Computed values

1. ordered InSe0.5S0.5, isolated sheet: PBEsol CBM effective mass 0.21 m₀
2. Cu3Co5 (Pmm2): BEEF-vdW magnetic moment 1.00 μB/atom
3. CuHS (Aem2, no. 39): PBEsol+D3(BJ) CBM effective mass 0.20 m₀
4. ilmenite NiTiO3 (R-3, no. 148): GAM (remark: not the ground state; doubtful: it includes the strain energy of another functional's geometry) formation energy per atom -1.70 eV per atom; vs observed: formation enthalpy -1202.4 kJ/mol (298 K)
5. V2GaCl6 (C2/m, no. 12): rev-vdW-DF2 volume per atom 23.0 Å³ per atom
6. AgC2N3 (Pnma, no. 62), -1.2% (100) biaxial strain: r2SCAN volume per atom 14.3 Å³ per atom; vs observed: unstrained AgC2N3 (Pnma): volume 14.53 Å³/atom (diffraction)
7. FeTe (P63/mmc, no. 194): PET-OMat-S (machine-learned potential) volume per atom 19.1 Å³ per atom; vs observed: volume 17.67 Å³/atom (diffraction)
8. LaHfSbO6 (P312, no. 149), -0.5% (11-20) biaxial strain: HSE06 calculated minimum vertical band gap 5.276 eV, median photon energy hν for optical transitions 11.01 eV, E_strained − E_unstrained 0.568 meV atom⁻¹, average of the two in-plane principal stresses (tension taken as positive) -1.049 GPa
9. C20H14N4 (P-1, no. 2), pressure: 1.5 GPa: CAM-B3LYP calculated minimum vertical band gap 5.395 eV
10. Na4CaBi2 (R-3m, no. 166): r2SCAN mh* (harmonic average over directions) 0.433 m₀
11. Ni3Cd (I4/mmm), spins ferromagnetic: r2SCAN magnetic moment 0.32 μB/atom
12. ordered TiS0.5Se0.5Te (R3m, no. 160): r²SCAN+rVV10 formation energy per atom -1.04 eV per atom